Crystal & Symmetry & Case & measured & Theory & Remark & Result \\
\hline
GaAu$_3$Ca$_2$ & Cm & - & - & PBEsol & - & bulk modulus 75 GPa \\
SnAl$_2$BaO$_6$ & R-3 & - & - & PBEsol & - & volume 14 Å³ per atom \\
RbKSe & Pnma & - & - & PBEsol+D3(BJ) & - & theoretical band gap 1.8 eV \\
PbB2Se2S2 & C2 & - & - & RPA@r2SCAN & - & energy of formation -0.5 eV per atom \\
Ag$_5$YSb & P4/mmm & - & - & sX-LDA & - & theoretical band gap 0.0 eV \\
Al$_2$ScB$_2$N$_5$ & Imm2 & - & - & DSH & - & theoretical band gap 3.5 eV \\
Ag4S3O3 & P1 & - & - & HSE06 & - & theoretical band gap 0.9 eV \\
AuTlI4 & C2/m & - & - & r2SCAN+rVV10 & - & highest zone-centre vibration of the computed cell 187.2 cm⁻¹ \\
Al$_2$Cu$_3$Ni & Cmmm & - & - & HSE06 & without LO-TO splitting & top optical phonon 317 cm⁻¹ \\
PbMn$_3$ & Fm-3m & - & - & r2SCAN+rVV10 & not the ground state & net moment 2.9 μB per atom \\
Hf$_2$CSb & P6$_3$/mmc & - & - & r²SCAN & - & density of states within about 0.2 eV of the Fermi level 0.442 states/eV per atom \\
Cu3GaS4 & I-42m & - & - & HSE06 & - & theoretical band gap 0.0 eV \\
VGe2I6 & C2/m & - & - & rVV10 & without LO-TO splitting & top optical phonon 189 cm⁻¹ \\
Cu$_2$SrTe$_2$ & I4/mmm & - & - & BLYP & - & mean electron mass 0.24 electron masses \\
AuAg$_2$SbTe$_4$ & I-42m & - & - & HSE06 & - & energy of formation -0.1 eV per atom \\
ZnCd$_3$S$_3$Te & Pm & -0.5% biaxial strain in the (010) plane & - & Stillinger-Weber (force field) & - & energy relative to the unstrained cell 0.493 meV/atom; mean in-plane stress, positive in tension -0.620 GPa \\
InGa2AlSb4 & Amm2 & - & - & LDA & - & volume 29 Å³ per atom \\
CoSi$_2$ & Cmce & - & CoSi2 (Fm-3m): volume = 12.87 Å³/atom (diffraction) & r²SCAN & - & volume 12 Å³ per atom \\
Sn$_6$SiO$_8$ & F-43m & - & - & HSE06 & - & energy of formation -1.6 eV per atom \\
RuTi$_3$ & Immm & - & - & r²SCAN & - & energy of formation -0.4 eV per atom \\
KN$_3$ & P4/mmm & on the lattice of RbN3 & - & HSE06@PBE & - & theoretical smallest direct gap 4.835 eV \\
FeAgO$_2$ & I-42d & - & - & LDA & - & net moment 0.0 μB per atom \\
SnWMoS6 & Cm & +1% uniaxial strain along [010] & - & rVV10 & - & energy relative to the unstrained cell 0.992 meV/atom; uniaxial stress, positive in tension 1.534 GPa \\
BeMgPH & P3m1 & - & - & HSE06 & without LO-TO splitting & top optical phonon 1534 cm⁻¹ \\
NiPdZn$_2$ & P4/mmm & - & - & HSE06 & - & theoretical band gap 0.0 eV \\
Zn$_3$Hg$_2$S$_3$Te$_2$ & Cm & - & - & HSE06 & - & energy of formation -0.6 eV per atom \\
SnSe & R-3m & - & - & LDA & - & lowest optical phonon at the zone centre (negative if imaginary) 60.78 cm⁻¹ \\
Ni$_2$Sc$_2$GeSi & P-6m2 & on the lattice of Nd2Ni2GeSi & - & HISS & - & density of states within about 0.2 eV of the Fermi level 0.744 states/eV per atom \\
hexagonal LiO & P6$_3$/mmc & +1.5% shear strain between [0001] and [11-20] & - & SevenNet-l3i5 (machine-learned potential) & - & energy relative to the unstrained cell 0.179 meV/atom; shear stress 0.458 GPa \\
CaSrO$_2$ & R-3m & - & - & PBEsol & - & volume 15 Å³ per atom \\
Al6P2AsSb3 & P3m1 & +3% biaxial strain in the (11-20) plane & - & PBEsol & - & volume 26 Å³ per atom \\
Pd$_{10}$MoTa & C2/m & - & - & HSE06 & - & density of states within about 0.4 eV of the Fermi level 0.463 states/eV per atom \\